PBEsol predicts that Sc2Cu2Al (space group P4/mbm) (remark: doubtful: the k-mesh, or the interpolation on it, may be too coarse) has a density of states within about 0.2 eV of the Fermi level of 0.745 states/eV per atom.

HSE12s predicts that LaHI2 (space group P63/mmc) has a calculated smallest direct gap of 4.042 eV.

PBEsol gives Mg2Si (space group Fm-3m) an energy of formation of -0.2 eV/atom. Experiment gives it a formation enthalpy of -67 kJ/mol.

PBEsol+DMFT gives ordered Ta0.5Nb0.5C (space group P-6m2) a largest lasting moment of a d shell in the paramagnet of 0.051 μB, a largest instantaneous moment of a d shell of 1.655 μB and a mass enhancement of the quasiparticles of 1.028.